Calculated properties

rubidium dichloroiodide (#194) was studied in rMS-RPBEl, where its E_form equals -1.1 eV atom⁻¹. Experimentally, RbICl2 (Pnma) has a formation enthalpy of -491.3 kJ/mol (powder, reaction calorimetry with aqueous silver nitrate).